Computed values

Crystal & Symmetry & Case & Functional & Remark & Theoretical band-gap energy [eV] & experiment \\
\hline
orthorhombic Ca$_{2}$Zn$_{3}$Ge & Pmc2$_{1}$ & (010)-oriented surface, 7.7 Å film & hybrid DFT (HSE06) & - & 0.0 & - \\
Pb2SSe & I41/amd & - & HSEsol & - & 0.7 & PbS0.5Se0.5 (alloy, Fm-3m): band gap 0.33 eV (300 K) \\
rhombohedral Pt$_{2}$AuSn$_{4}$ & R-3m & (10-11)-oriented surface, 11.3 Å film & BEEF-vdW & - & 0.0 & - \\
tetragonal MgLa$_{2}$N$_{2}$ & I4/mmm & (101)-oriented surface, 10.8 Å film & HISS+SOC & - & 0.0 & - \\
tetragonal HfZrMoZn & P4mm & (110)-oriented surface, 7.1 Å film & hybrid DFT (HSE06) & - & 0.0 & - \\
trigonal RbKAg$_{2}$Te$_{2}$ & P-3m1 & - & SG4 & - & 0.4 & - \\
Cd2Zn3Se5 & R3m & (11-20) surface, 8.2 Å film & WC & - & 1.8 & - \\
tetragonal Sc$_{5}$ZrIn$_{4}$ & P4/mmm & - & hybrid DFT (HSE06) & - & 0.0 & - \\
triclinic Sn$_{2}$HgBi$_{2}$ & P-1 & (001)-oriented surface, 23.0 Å film & OFR2 & - & 0.0 & - \\
Tl2CrF6 & P-3m1 & (10-11) surface, 10.4 Å film & HISS & - & 2.8 & - \\
monoclinic Ge$_{4}$Sn$_{4}$SeS$_{3}$Te$_{4}$ & Pm & - & PBE0 & doubtful & 1.0 & - \\
lead hexafluorozirconate (PbZrF$_{6}$) & - & (110) slab, about 9 Å thick, with Br for the outermost F & HSE03 & - & 4.4 & - \\